Simulation summary

When rhombohedral GeSi₄ (space group R3̄m) is calculated with GGA-PBEsol, the a-axis lattice constant is 3.880 Å and the unit-cell edge length c is 47.49 Å.
We ran LAK on tetragonal potassium gallium fluoride KGaF₄(1 0 0) (space group I4̄m2) (11.2 Å film) (remark: doubtful: the result may owe much to the strain of another method's geometry) and found that its computed direct band gap is 5.709 eV.
We ran LAK on the (110) surface of Cd3SSe2 (space group Cmc21) (12.7 Å film) and found that its conduction band minimum below the vacuum level is 4.30 eV.
When a neutral Ga interstitial in Ga5AlP6 (space group Pm) (24-atom cell, from the pure elements) is calculated with MACE-MPA-0 (machine-learned potential), the formation enthalpy is 3.00 eV.
We ran GGA-PBEsol on orthorhombic CHfN₂Zr₂ (space group Imm2) and found that its enthalpy of formation is -1.68 eV atom⁻¹.
When HfSiO4 (space group Fmmm) is calculated with HSE06@PBE, the computed band gap is 5.92 eV. Experiment gives HfSiO4 (amorphous) a band gap of 6.0 eV.
When ceria (CeO₂) is calculated with GGA-PBE, the V/N is 13.6 Å³ per atom. When it is measured, the volume is 13.19 Å³/atom (295 K, diffraction).
When tetragonal AgPt intermetallic (space group P4/mmm) is calculated with r²SCAN, the V/N is 16.2 Å³ per atom.
When quartz-type GeO₂(0001) (7.5 Å film) is calculated with PBE+D3(BJ), the VBM depth below vacuum is 7.98 eV.
We ran GGA-PBEsol on the (110) surface of InCo (space group Pm-3m) (17.4 Å film) and found that its E_surf is 1.35 J m⁻².
We ran PBE+D3(BJ) on neutral In_{Al} in tetragonal indium gallium aluminum nitride InGaAl₂N₄ (space group P4̄2m) (32-atom cell, from the pure elements) and found that its formation enthalpy is 3.15 eV.
We ran GGA-PBE on Hf_{Ta} in M'-type O₄TaY (1 in 4) and found that its computed width of the largest electronic gap close to E_F is 4.129 eV and its computed energy of the lowest unoccupied state relative to the highest occupied state is 0.000 eV. In the lab, O4TaY (P2/c) shows an optical gap of 5.1 eV (at an unstated temperature, from absorption and luminescence, on a powder).
When neutral V_{Hf} in tetragonal hafnium zirconium titanium oxide Hf₂ZrTiO₈ (space group I4̄2m) (24-atom cell, from the pure elements) is calculated with r²SCAN, the formation enthalpy is 16.61 eV.
When Nb_{Hf} in tetragonal HfAu₂ intermetallic (space group I4/mmm) (1 in 9) is calculated with PET-OMat-S (machine-learned potential), the substitutional energy is 1.57 eV.
When monoclinic CN₅NbTa₄W (space group Pm) is calculated with GGA-PBEsol, the computed band gap is 0.00 eV.
When B substituting for N in TiN (space group I4/mmm) (under -1% of biaxial strain in the (001) plane, 1 in 16) is calculated with GGA-PBEsol, the a-axis lattice constant is 2.945 Å, the unit-cell edge length c is 4.239 Å, the mean distance between the dopant and its 6 nearest neighbours is 2.106 Å and the per-atom volume change ΔV/V_0 is 0.464 %.
When the (110) surface of B2 IrAl (space group Pm-3m) (10.6 Å film) is calculated with GGA-PBEsol, the work function φ is 5.14 eV.
When ScHf3N (space group Cmcm) is calculated with PET-OMat-S (machine-learned potential), the V/N is 18.5 Å³ per atom.
When orthorhombic aluminum tantalum oxide AlTaO₄(0 1 0) (space group Pbcn) (16.9 Å film) is calculated with AM05, the conduction band minimum below the vacuum level is 3.74 eV.
We ran PBE+D3(BJ) on β′-AgZn (space group Pm-3m) and found that its density of states N(E) averaged over approximately E_F ± 0.4 eV is 0.236 states/eV per atom.
We ran DFT-LDA on In_{Ga} in rhombohedral scandium gallium nitride Sc₄GaN₅ (space group R3̄m) (1 in 4) (remark: doubtful: it includes the strain energy of another functional's geometry) and found that its substitutional energy is 0.99 eV.
We ran GGA-PBEsol on trigonal Ge₂Si₃Sn (space group P3m1) (remark: doubtful) and found that its isotropic shear modulus μ (Hill approximation) is 40.80 GPa, its E_VRH is 103.0 GPa, its second-order elastic constant C11 is 125.6 GPa, its second-order elastic constant C12 is 54.13 GPa, its second-order elastic constant C13 is 33.76 GPa and its second-order elastic constant C33 is 153.4 GPa.
When a two-dimensional (2D) nanosheet of orthorhombic BrClN₂Ti₂ (space group Pmm2) (1 layer) is calculated with r²SCAN+rVV10, the energy of cleavage is 0.25 J m⁻².
When N_{O} (site 1 of 4) in tetragonal FeKLaO₆Ta (space group P4mm) (8.33% N) is calculated with r²SCAN (remark: not the ground state), the density of states N(E) averaged over approximately E_F ± 0.4 eV is 0.111 states/eV per atom, the degree of spin polarisation around E_F is 42.37 %, the cell spin magnetic moment is 8.721 μ_B and the maximum local spin moment is 3.447 μ_B.
When InGaSe2 (space group P-3m1) is calculated with r²SCAN+D3(BJ) (remark: doubtful: it includes the strain energy of another functional's geometry), the enthalpy of formation is -0.65 eV atom⁻¹.
When InGaSSe (space group R3m) is calculated with HSE06@PBE, the computed direct band gap is 1.360 eV.
When a neutral F interstitial in HfZr3S8 (space group P1) (24-atom cell) is calculated with HSE06@PBE, the computed energy of the lowest unoccupied state relative to the highest occupied state is 0.791 eV, the cell spin magnetic moment is 0.994 μ_B and the maximum local spin moment is 0.155 μ_B.
We ran GGA-PBE on Al4P2S3 (space group P-6m2) and found that its enthalpy of formation is -0.48 eV atom⁻¹.
We ran r²SCAN on rhombohedral Y₃Pd₄ intermetallic (space group R3̄) and found that its a-axis lattice constant is 13.21 Å and its unit-cell edge length c is 5.730 Å.
When a two-dimensional (2D) nanosheet of BrLiO₄ is calculated with GGA-PBEsol, the conduction band minimum below the vacuum level is 4.94 eV.
When orthorhombic manganese gallium boride Mn₂GaB(0 1 0) (space group Pmn2₁) (6.5 Å film) is calculated with GGA-PBEsol, the density of states N(E) averaged over approximately E_F ± 0.2 eV is 0.552 states/eV per atom, the degree of spin polarisation around E_F is 8.96 % and the maximum local spin moment is 2.696 μ_B.
We ran r²SCAN+D3(BJ) on P_{S} in trigonal MoNbSSe₃ (space group P3m1) (1 in 4) and found that its substitutional energy is 1.98 eV.